PET-MAD-S 1.6 (machine-learned potential) predicts that Ta3VS10 [Pm] has a volume of 23 Å³ per atom.
MACE-MPA-0 (machine-learned potential) predicts that tetragonal SrPbZr₂O₆ [I4̄2m] (+3% biaxial strain in the (001) plane) (remark: without LO-TO splitting) has a top optical phonon of 753 cm⁻¹.
r2SCAN+rVV10 predicts that monoclinic Na₂LiSc₃S₆ [P2/m] has a calculated smallest direct gap of 0.362 eV.
PET-OMAD-S (machine-learned potential) predicts that tetragonal CaSc₂Ge₂ [P4mm] has an energy of formation of -0.4 eV per atom.
Experimentally, SiO2 (phase not stated) has a static permittivity of 3.9. PBEsol gives fluorite-type SiO2 [Fm-3m] a static permittivity of 35.
In experiments on Te (P3221), the bulk modulus is 23 GPa (measurement temperature between 1 and 300 K). r²SCAN gives trigonal Te [P3₂21] a bulk modulus of 16 GPa.
PBEsol gives orthorhombic Al₃GaSb₂As₂ [Pmm2] a mean electron mass of 0.08 electron masses.
As measured, LiBr (Fm-3m) has a volume of 20.81 Å³/atom (diffraction). RPBE+D3 gives hexagonal LiBr [P6₃/mmc] a volume of 21 Å³ per atom.
HSE06@PBE gives a 2D sheet of Sn₂GeCdO₄ a calculated band gap of 2.2 eV.
HSE06@PBE gives Sn3S5Se [P3m1] (at 1 GPa) a calculated band gap of 1.4 eV.
As measured, Al0.5In0.5N (alloy, wurtzite, P63mc) has an optical gap of 2.56 eV (film, sputtered on sapphire, degenerate n-type 10^20-10^21 cm-3, Burstein-Moss shifted). HSE06@PBE predicts that InAlN2 [Pmc21] (+1.6% biaxial strain in the (001) plane) has a calculated band gap of 2.3 eV.
rigid-ion Morse (force field) predicts that MgZn4O5 [Cm] has a volume of 12 Å³ per atom.
LDA gives trigonal Zn₂NCl [P3m1] an elastic constant C33 of 86.08 GPa, an elastic constant C44 of 7.86 GPa and a Poisson's ratio (Hill average) of 0.354.
PBEsol predicts that monoclinic In₂Ga₃P₂As₃ [Cm] (+0.5% biaxial strain in the (010) plane) has a longest distance from In to its first shell of neighbours of 2.633 Å and a strain normal to the (010) plane of -0.302 %.
PBE predicts that orthorhombic Cd₂HgS₃ [Imm2] (-1.5% biaxial strain in the (001) plane) has a lowest optical phonon at the zone centre (negative if imaginary) of 30.01 cm⁻¹.
PBE gives monoclinic MgZnW₂O₈ [P2] a volume of 11 Å³ per atom.
CHGNet 0.3.0 (machine-learned potential) predicts that monoclinic LiFeBiNbO₆ [Pm] has a volume of 14 Å³ per atom.
LDA gives rhombohedral Ti [R3̄m] (remark: doubtful: it includes the strain energy of another functional's geometry) an energy relative to the P6/mmm structure of 50.01 meV/atom.
r2SCAN+D3(BJ) gives tetragonal SrPbH₄ [P4/nmm] a hole mass (harmonic mean over directions) of 0.282 m_e.
PW91 predicts that a 2D sheet of ZrSeTe (remark: doubtful) has an ionization potential of 5.7 eV.
PBEsol predicts that rhombohedral InAlO₃ [R3̄c] has an elastic constant C33 of 304.4 GPa, an elastic constant C44 of 93.04 GPa, a Poisson's ratio (Hill average) of 0.328, a longitudinal speed of sound in a polycrystal of 6.867 km/s, a transverse speed of sound in a polycrystal of 3.474 km/s and an elastic Debye temperature of 539.0 K.
r²SCAN gives cubic perovskite CsPbF₃ (+1.5% uniaxial strain along [001]) a hole mass (harmonic mean over directions) of 0.367 m_e, an energy relative to the unstrained cell of 1.313 meV/atom and a uniaxial stress, positive in tension of 1.212 GPa.
MACE-MPA-0 (machine-learned potential) gives tetragonal TiTaO₄ [P4̄2₁m] (-2.25% biaxial strain in the (001) plane, other dimensions held) an energy relative to the unstrained cell of 16.82 meV/atom and a mean in-plane stress, positive in tension of -11.19 GPa.
PBEsol gives tetragonal Mg₇La [P4/mmm] (+1% biaxial strain in the (001) plane) a lowest optical phonon at the zone centre (negative if imaginary) of 62.33 cm⁻¹.